{"formula": "defect chalcopyrite cadmium indium telluride", "xc": "GLLB-SC", "calculated E_g (GLLB-SC) [eV]": 1.65, "experimental value": "band gap = 1.26 eV"}
{"formula": "LiSr8In14SbSe16S16", "sg": "Pm", "xc": "GLLB-SC", "calculated E_g (GLLB-SC) [eV]": 2.16}